In experiments on NaInS1.5Se0.5 (alloy, R-3m), the band gap is 2.89 eV (optical reflectance). With MS0, we obtain for ordered NaInS₁.₅Se₀.₅ (C2) a calculated energy gap of 2.49 eV. Calculations on LaNb₂Al₄ (I4/mmm) with DFT (PBEsol) yield a calculated energy gap of 0.00 eV. With HSE06 hybrid DFT, we obtain for ordered In₀.₂Ga₀.₈P₀.₈Sb₀.₂ (R3m) (+4.5% shear strain between [11-20] and [1-100]) a calculated energy gap of 0.38 eV. With WC, we obtain for MgBeGe₂P₄ (I4̄) a calculated energy gap of 1.12 eV. With HSE06 hybrid DFT, we obtain for ordered CdS₀.₂₅Se₀.₂₅Te₀.₅ (R3m) (+0.5% biaxial strain in the (0001) plane) a calculated energy gap of 0.94 eV. Calculations on AuCuIn₂Se₄ (I4̄) with r2SCAN meta-GGA yield a calculated energy gap of 0.00 eV. With r²SCAN+rVV10, we obtain for TaTiC (Pmmn) (on the lattice of ZrTiC) a calculated energy gap of 0.00 eV. Calculations on AgLi₂LaP₂ (P3̄m1) with GW (G0W0@PBE) yield a calculated energy gap of 0.54 eV. Calculations on TiV₃C₄ (Pmm2) with HSE06 hybrid DFT yield a calculated energy gap of 0.00 eV. Calculations on HfNb₃AuIn (P1) with r2SCAN meta-GGA yield a calculated energy gap of 0.00 eV. With LDA (VWN), we obtain for BaBiAsO₆ (P312) a calculated energy gap of 1.70 eV. Calculations on CPb₃ (P3m1) with HSE06 hybrid DFT yield a calculated energy gap of 0.00 eV. Experiment gives SnS2 (P63mc) a band gap of 2.22 eV (4-layer polytype, optical absorption). Calculations on 4H-SnS₂ with DFT-LDA yield a calculated energy gap of 1.07 eV. Calculations on ordered NaInTe₀.₅Se₁.₅ (C2) (on the lattice of Ag2In2TeSe3) with B1WC yield a calculated energy gap of 2.44 eV. With SCAN, we obtain for C11b Cr₂Al (+1% uniaxial strain along [100]) a calculated energy gap of 0.00 eV. With HSE06 hybrid DFT, we obtain for Cu₄TiTe₄ (I4̄2m) (+1.5% uniaxial strain along [110]) a calculated energy gap of 1.57 eV. Calculations on ScCoAgZn (Imm2) with r2SCAN meta-GGA yield a calculated energy gap of 0.00 eV. With DFT-LDA, we obtain for Co₄Zn (I4/m) (at 12 GPa) a calculated energy gap of 0.00 eV. With HSE06 hybrid DFT, we obtain for GaAg₃ (P6̄m2) a calculated energy gap of 0.00 eV. With optB88-vdW, we obtain for HfZr₂Co₃Zn₃In₃ (Imm2) a calculated energy gap of 0.00 eV. When HfSe2 (P-3m1) is measured, the band gap is 1.31 eV (20 K, transmittance and thermoreflectance). Calculations on HfSe2 (R-3m) with revPBE0 yield a calculated energy gap of 1.78 eV. Calculations on K2GaInO4 (P2/m) with r²SCAN+rVV10 yield a calculated energy gap of 3.10 eV. With HSE06 hybrid DFT, we obtain for SrZn2P4 (I4/mmm) a calculated energy gap of 0.00 eV. Calculations on SeO₂ (Fdd2) with TM yield a calculated energy gap of 2.57 eV. In the lab, unstrained Ta2Se (P4/nmm) shows a band gap of 0 eV (a metal, no gap). With r²SCAN+rVV10, we obtain for Ta2Se (P4/nmm) (-0.8% uniaxial strain along [110]) a calculated energy gap of 0.00 eV. Calculations on NaIn₂I₃ (Immm) with DFT (PBEsol) yield a calculated energy gap of 1.38 eV. Calculations on ordered Ba₀.₅Sr₀.₅CuSF (P4mm) with r²SCAN+D4 yield a calculated energy gap of 2.02 eV. With optB88-vdW, we obtain for Ta2As (P-62m) a calculated energy gap of 0.00 eV. Calculations on Pb3SrO4 (Cmmm) with DFT (PBEsol) yield a calculated energy gap of 0.00 eV. As measured, unstrained Nb3Rh (A15, Pm-3n) has a band gap of 0 eV (a metal, no gap). With HSE06 hybrid DFT, we obtain for Nb3Rh (Pm-3n) (-2% biaxial strain in the (111) plane) a calculated energy gap of 0.00 eV. Calculations on Sn5C2Si3 (R3m) with optB88-vdW yield a calculated energy gap of 0.00 eV. With HSE06 hybrid DFT, we obtain for SrIrCuZn (R3m) (-1% uniaxial strain along [1-100]) a calculated energy gap of 0.00 eV.